{"formula": "HgZn3Te4", "sg": "Pmm2", "xc": "PBEsol", "remark": "doubtful", "mean electronic relative permittivity": 10.64, "long-wavelength refractive index (mean over directions)": 3.261}
{"formula": "Cu2CdCl4", "sg": "P-42m", "xc": "PBEsol", "remark": "doubtful", "mean electronic relative permittivity": 4.486, "long-wavelength refractive index (mean over directions)": 2.118}
{"formula": "orthorhombic Mg2CdZnTe2Se2", "sg": "Pmm2, orthorhombic", "xc": "PBEsol", "remark": "doubtful", "mean electronic relative permittivity": 6.647, "long-wavelength refractive index (mean over directions)": 2.578}
{"formula": "SrCaHf2O6", "sg": "Imm2", "xc": "PBEsol", "mean electronic relative permittivity": 4.469, "long-wavelength refractive index (mean over directions)": 2.114}
{"formula": "orthorhombic Na3AlP2", "sg": "Ibam, orthorhombic", "xc": "r2SCAN", "mean electronic relative permittivity": 5.687, "long-wavelength refractive index (mean over directions)": 2.385}
{"formula": "hexagonal BaSnTeO6", "sg": "P-6c2, hexagonal", "xc": "LDA", "mean electronic relative permittivity": 3.443, "long-wavelength refractive index (mean over directions)": 1.855, "birefringence (extraordinary less ordinary index)": -0.129}
{"formula": "orthorhombic CsRbNa2Ti2O6", "sg": "Amm2, orthorhombic", "xc": "r2SCAN+D3(BJ)", "mean electronic relative permittivity": 3.311, "long-wavelength refractive index (mean over directions)": 1.819}
{"formula": "monoclinic La3YIn4S12", "sg": "Pm, monoclinic", "xc": "PBEsol", "mean electronic relative permittivity": 8.694, "long-wavelength refractive index (mean over directions)": 2.949}
{"formula": "tetragonal CsRbHgTe", "sg": "I-4m2, tetragonal", "xc": "r2SCAN", "mean electronic relative permittivity": 5.467, "long-wavelength refractive index (mean over directions)": 2.338, "birefringence (extraordinary less ordinary index)": 0.000}
{"formula": "CuInSiS4", "sg": "I-4", "case": "on the lattice of CuInSiSe4", "xc": "PBEsol", "remark": "doubtful", "mean electronic relative permittivity": 7.387, "long-wavelength refractive index (mean over directions)": 2.718}
{"formula": "tetragonal Li5PSe", "sg": "P4/mmm, tetragonal", "xc": "PBEsol+D3(BJ)", "mean electronic relative permittivity": 6.117, "long-wavelength refractive index (mean over directions)": 2.473, "birefringence (extraordinary less ordinary index)": 0.003}
{"formula": "Rb3Bi3Te2SSe3", "sg": "Cm", "xc": "r2SCAN", "mean electronic relative permittivity": 8.465, "long-wavelength refractive index (mean over directions)": 2.909}
{"formula": "tetragonal Tl2HSCl", "sg": "P4mm, tetragonal", "xc": "PBEsol", "remark": "doubtful", "mean electronic relative permittivity": 6.718}
{"formula": "monoclinic CuAgGe2N2O2", "sg": "Pm, monoclinic", "xc": "r2SCAN", "mean electronic relative permittivity": 5.076, "long-wavelength refractive index (mean over directions)": 2.253}
{"formula": "rocksalt magnesia", "xc": "r2SCAN+D3(BJ)", "mean electronic relative permittivity": 2.985, "long-wavelength refractive index (mean over directions)": 1.728, "birefringence (extraordinary less ordinary index)": 0.000, "experimental value": "electronic permittivity 2.95 (NaCl type, infrared reflectivity oscillator fit), refractive index 1.73 (periclase, single crystal, visible)"}
{"formula": "Rb2TeCl4I2", "sg": "I4/mmm", "case": "at 4.5 GPa", "xc": "AM05", "mean electronic relative permittivity": 5.002, "long-wavelength refractive index (mean over directions)": 2.237, "birefringence (extraordinary less ordinary index)": 0.388}
{"formula": "LiBa2AgP2", "sg": "P-6m2", "xc": "PBEsol", "remark": "doubtful", "mean electronic relative permittivity": 11.18, "long-wavelength refractive index (mean over directions)": 3.344}
{"formula": "monoclinic Ag2Al2SSe3", "sg": "C2, monoclinic", "case": "ε_[100] = +3.6%, uniaxial", "xc": "PBEsol", "remark": "doubtful", "mean electronic relative permittivity": 7.116, "long-wavelength refractive index (mean over directions)": 2.668}
{"formula": "Ac2NOBr", "sg": "P3m1", "xc": "PBEsol", "mean electronic relative permittivity": 5.269, "long-wavelength refractive index (mean over directions)": 2.295}
{"formula": "MgZn3S3Se", "sg": "Cm", "xc": "PBEsol", "mean electronic relative permittivity": 5.835, "long-wavelength refractive index (mean over directions)": 2.416}
{"formula": "CdP2", "sg": "Pna21", "xc": "PBEsol", "mean electronic relative permittivity": 10.03, "long-wavelength refractive index (mean over directions)": 3.167, "experimental value": "CdP2 (P43212): refractive index 3.422 (single crystal, at 632.8 nm, in the basal plane, 293 K); CdP2 (tetragonal): electronic permittivity 8.1 (single crystal, in the basal plane, 300 K, infrared reflectivity oscillator fit)"}
{"formula": "tetragonal CuAuAl2S4", "sg": "I-4, tetragonal", "xc": "PBEsol", "remark": "doubtful", "mean electronic relative permittivity": 7.448, "long-wavelength refractive index (mean over directions)": 2.729}
{"formula": "tetragonal BaAcO2Br", "sg": "I4mm, tetragonal", "xc": "r2SCAN", "mean electronic relative permittivity": 3.660, "long-wavelength refractive index (mean over directions)": 1.913, "birefringence (extraordinary less ordinary index)": -0.104}
{"formula": "cubic KBaBi", "sg": "F-43m, cubic", "xc": "PBEsol", "remark": "doubtful", "mean electronic relative permittivity": 6.865, "long-wavelength refractive index (mean over directions)": 2.620}